Simulation summary

Within r2SCAN, ZnTe [F-43m] is found to have a largest principal value of the r2SCAN BTE lattice thermal conductivity tensor at 300 K of 18.97 W/m·K.
Within phonons at Γ and the response to a field (r²SCAN), Cd3Te2S [No. 156] is found to have a total (electronic + ionic) dielectric constant passed to AMSET of 10.9 and a ħω_po of 24 meV.
Ag2SnTeSe2 [No. 36] was studied in HSE06 with independent particles, where its independent-particle optical dielectric constant from the HSE06 band structure equals 8.05 and its linear absorption coefficient at a wavelength of 248 nm from HSE06 hybrid-functional bands equals 78.70 per μm.
Within the bands' velocities (r²SCAN, with PBEsol's spin-orbit correction), WTc2Si [No. 225] is found to have a Drude plasma energy at the r2SCAN level, with any correction for the spin-orbit interaction of 3.53 eV.
Within r2SCAN, InGaN2 [No. 33] is found to have a net magnetic moment μ of 0.0 μ_B/atom.
Within r2SCAN, Hf2ZrAlN (001) [No. 63] is found to have a surface energy per unit area of 2.0 J/m2.
potassium tetraamidozincate (100) [No. 2] was studied in r²SCAN+rVV10, where its surface energy per unit area equals 0.3 J/m2.
Ni3Ga7 [Im-3m] (temperature: 300) was studied in r2SCAN (remark: without scattering by electrons; metallic, and in good metals electrons carry most of the heat; the lattice part leaves out scattering by electrons, so may be too high), where its largest principal value of the r2SCAN BTE lattice thermal conductivity tensor at 300 K equals 2.76 W/m·K, its direction-averaged phonon thermal conductivity of the isotopically pure crystal at 300 K from the Boltzmann transport equation with r2SCAN equals 2.77 W/m·K, its r2SCAN-BTE κl ∥ a at 300 K equals 2.76 W/m·K, its lattice thermal cond. κ_latt ∥ b (T = 300 K, r2SCAN, Boltzmann eq.) equals 2.76 W/m·K and its κL,c(300 K) from DFT (r2SCAN) + phonon BTE equals 2.76 W/m·K.
RbO3 [P21/c] was studied in Boltzmann equation in r²SCAN+U, where its mean fractional phonon linewidth ⟨Γ/ω⟩ at T = 300 K from r²SCAN+U equals 65.0 %.
Within r²SCAN+rVV10, carbon tetrafluoride phase II (111) is found to have a surface energy per unit area of 0.1 J/m2.
Within r2SCAN, Pr2PdGa7 [P-4m2] is found to have an E_form of -0.6 eV/atom.
Within Boltzmann equation in r²SCAN+U, AlMoO3 [No. 11] (remark: without scattering by spins) is found to have a κL,max/κL,min at 300 K from the r²SCAN+U phonon BTE of 2.67, a lattice thermal conductivity along the least conductive direction at 300 K (BTE, r2SCAN+U) of 16.61 W/m·K and a r2SCAN+U direction-averaged lattice thermal conductivity κL at 300 K of 29.2 W/m·K.
Within r²SCAN, of the electrons alone, at long wavelengths, Sr5Mo2N7 [No. 2] is found to have a birefringence of 0.123 and a real part of the refractive index of 2.306.
Within r2SCAN, Sc3AsTe3 [No. 214] is found to have a volume per atom of 27 Å³/atom.
Within r²SCAN, intrinsic part, bands filled at 300 K, SbTe3 [No. 123] is found to have an intrinsic spin Hall conductivity calculated with r²SCAN of -36 ħ/e S/cm and a r2SCAN spin Hall conductivity with spin polarization parallel to the spin current of 24 ħ/e S/cm.
Mg3HgSe4 [No. 215] was studied in r²SCAN+rVV10, where its net magnetic moment μ equals 0.0 μ_B/atom.
Within r2SCAN, skutterudite cobalt triarsenide is found to have a net magnetic moment μ of 0.0 μ_B/atom.
Within AMSET in r²SCAN with spin-orbit coupling, Zn4OSe3 [P-43m] (temperature: 300, carriers: holes, doping: 19) is found to have a hole mobility at 300 K (AMSET) of 27 cm²/(V s), a Seebeck coefficient calculated with AMSET at 300 K and a hole concentration of 10¹⁹ cm⁻³ of 322 μV K⁻¹ and a (S²σ)_max for hole doping (AMSET, T = 300 K) of 12.7 μW/(cm K²).
Within r2SCAN, HoPt2 [Fd-3m] is found to have an E_form of -1.2 eV/atom.
Cd2ZnTe2Se [No. 36] was studied in r2SCAN, where its volumetric mass density equals 5.66 g/cm^3, its formation energy with respect to competing phases equals 32 meV atom⁻¹ and its atomization energy per atom equals 2.41 eV/atom.
Within isotropic Eliashberg theory in r²SCAN, Ca2Al3 [No. 43] is found to have an isotropic Eliashberg Tc of 0.3 K.
rock-salt niobium monocarbide was studied in r²SCAN+rVV10, where its volume per atom equals 11 Å³/atom. Measurements on it find a volume of 11.16 Å³/atom (diffraction).
MgMnTe2 [No. 122] was studied in r2SCAN (remark: without LO-TO splitting), where its ω_max(Γ) equals 252 cm^-1.
Within HSE06, ZrTeS [P3m1] (remark: without spin-orbit coupling) is found to have a theoretical band gap of 0.3 eV.
Al2TcCl6 [No. 225] was studied in r2SCAN, where its E_form equals -0.7 eV/atom.
CsAl(SeO4)2 [No. 147] was studied in derived from AMSET without the carriers' screening of phonons (r²SCAN's bands fitted to HSE06's, with spin-orbit coupling), and from the phonons' Boltzmann equation (r²SCAN), where its maximum n-type thermoelectric figure of merit at 600 K (κL scaled from 300 K) equals 0.056.
Hf2ZrGaC (011) [No. 63] was studied in r2SCAN, where its surface energy per unit area equals 2.0 J/m2.
Th2NiIr [No. 11] was studied in r2SCAN, where its electron-phonon resistivity at 300 K along the direction of highest conductivity equals 13.54 micro-ohm cm.
Within r2SCAN, BaLa2PdO5 [No. 127] is found to have a κ_lat along the highest-conductivity axis (T = 300 K, r²SCAN) of 2.58 W/m·K.
Tl2CuAsO4 [No. 4] was studied in r²SCAN+U+rVV10, where its E_form equals -1.1 eV/atom.
Mg3PtAl3Ge2 [No. 189] was studied in PBEsol, where its elastic shear modulus equals 46 GPa and its modulus of elasticity in tension equals 116 GPa.
Ag2ZnSiS4 [Pc] was studied in strained cells' levels (r²SCAN, without spin-orbit coupling), where its valence-band deformation potential equals 1.9 eV.